Within PBEsol, defect chalcopyrite CdGa2S4 (space group I-4) (at 1.5 GPa) is found to have an elastic tensor component C13 of 41.55 GPa, an elastic tensor component C33 of 65.34 GPa, an elastic tensor component C44 of 36.70 GPa, a Poisson's ratio from the Hill-averaged bulk and shear moduli of 0.287, a speed of sound (longitudinal, polycrystalline) of 4.342 km s⁻¹ and a shear sound speed (polycrystalline) of 2.373 km s⁻¹.
Within PBEsol, C1 N1 Ta1 Zr1 (space group P4/mmm) is found to have an elastic tensor component C13 of 116.7 GPa, an elastic tensor component C33 of 636.4 GPa, an elastic tensor component C44 of 147.9 GPa, a Poisson's ratio from the Hill-averaged bulk and shear moduli of 0.236, a speed of sound (longitudinal, polycrystalline) of 7.183 km s⁻¹ and a shear sound speed (polycrystalline) of 4.221 km s⁻¹.
TaMo2 (space group P-3m1) was studied in PBEsol, where its elastic tensor component C13 equals 201.1 GPa, its elastic tensor component C33 equals 352.4 GPa, its elastic tensor component C44 equals 122.3 GPa, its direction-averaged Drude plasma frequency equals 7.674 eV, its intraband plasma energy for polarisation parallel to the basal plane equals 7.540 eV and its intraband plasma energy for polarisation parallel to the c axis equals 7.934 eV.
Within PBEsol, L10 NbIr is found to have an elastic tensor component C13 of 214.6 GPa, an elastic tensor component C33 of 465.5 GPa, an elastic tensor component C44 of 146.2 GPa, a Poisson's ratio from the Hill-averaged bulk and shear moduli of 0.323, a speed of sound (longitudinal, polycrystalline) of 5.354 km s⁻¹ and a shear sound speed (polycrystalline) of 2.739 km s⁻¹.
Within PBEsol, Cu2 La1 (space group P6/mmm) is found to have an elastic tensor component C13 of 56.92 GPa, an elastic tensor component C33 of 77.20 GPa, an elastic tensor component C44 of 23.98 GPa, a Poisson's ratio from the Hill-averaged bulk and shear moduli of 0.379, a speed of sound (longitudinal, polycrystalline) of 3.693 km s⁻¹ and a shear sound speed (polycrystalline) of 1.632 km s⁻¹.
Ag1 Cu1 Sn2 (space group P-3m1) was studied in PBEsol, where its elastic tensor component C13 equals 55.73 GPa, its elastic tensor component C33 equals 136.0 GPa, its elastic tensor component C44 equals 40.35 GPa, its direction-averaged Drude plasma frequency equals 7.520 eV, its intraband plasma energy for polarisation parallel to the basal plane equals 8.027 eV and its intraband plasma energy for polarisation parallel to the c axis equals 6.387 eV.
C2 Ta1 Ti1 (space group P4/mmm) was studied in r2SCAN, where its elastic tensor component C13 equals 120.5 GPa, its elastic tensor component C33 equals 686.9 GPa, its elastic tensor component C44 equals 208.9 GPa, its direction-averaged Drude plasma frequency equals 6.431 eV, its intraband plasma energy for polarisation parallel to the basal plane equals 6.418 eV and its intraband plasma energy for polarisation parallel to the c axis equals 6.457 eV.
Lu (space group P6_3/mmc) (pressure: 1 GPa) was studied in PBEsol, where its elastic tensor component C13 equals 26.49 GPa, its elastic tensor component C33 equals 108.2 GPa, its elastic tensor component C44 equals 35.78 GPa, its Poisson's ratio from the Hill-averaged bulk and shear moduli equals 0.222, its speed of sound (longitudinal, polycrystalline) equals 3.107 km s⁻¹ and its shear sound speed (polycrystalline) equals 1.857 km s⁻¹. As measured, Lu (P63/mmc) at ambient pressure has a C33 of 80.9 GPa (single crystal), a C44 of 26.8 GPa (295 K, measured values compiled by Hearmon), a longitudinal speed of sound of 2.765 km/s (293 K) and a transverse speed of sound of 1.574 km/s (293 K). As measured, Lu (hcp, P63/mmc) at ambient pressure has a C13 of 28 GPa (single crystal, 300 K) and a Poisson's ratio of 0.261 (300 K).